Formula, Symmetry, Method, Remark, Cu spin moment [μ_B], measured
T′-Nd2CuO4, I4/mmm, revPBE, 4f moments left out, 0.00, "ordered moment = 0.46 μB (for Cu, 80 K, neutron powder diffraction)"
trippkeite CuAs2O4, -, RPBE, it relaxed far from the starting structure, 0.59, -
CuHg(SeO3)2, "P21/c, No. 14", r2SCANh, -, 0.73, -
BaCuB2O5, "C2, No. 5", revPBE, -, 0.60, -
Rb2CuCl4, "Cmce, No. 64", BLYP, -, 0.51, -
chalcocyanite (CuSO4), -, PBE+D3, -, 0.58, "ordered moment = 0.83 μB (for Cu, 4.2 K)"